DFT results

1. monoclinic MgTiO3 (C2/m, No. 12): PBE aggregate shear-wave velocity V_S 4.058 km s⁻¹, Debye temperature from elastic constants 591.3 K [observed: MgTiO3 (R-3): Debye temperature = 687 K (from elastic constants, from the density and sound velocities measured by Liebermann); MgTiO3 (ilmenite structure, R-3): transverse speed of sound = 4.49 km/s (polycrystal)]
2. monoclinic YInGa4Al2N8 (Cm, No. 8): MACE-MPA-0 (machine-learned potential) aggregate shear-wave velocity V_S 3.584 km s⁻¹, Debye temperature from elastic constants 511.2 K
3. orthorhombic ZnIn2Te2Se2 (Fmm2, No. 42): PET-OMat-S (machine-learned potential) aggregate shear-wave velocity V_S 1.710 km s⁻¹, Debye temperature from elastic constants 178.2 K
4. rhombohedral MgZnSc3AlO8 (R3m, No. 160): SevenNet-l3i5 (machine-learned potential) aggregate shear-wave velocity V_S 4.301 km s⁻¹, Debye temperature from elastic constants 631.0 K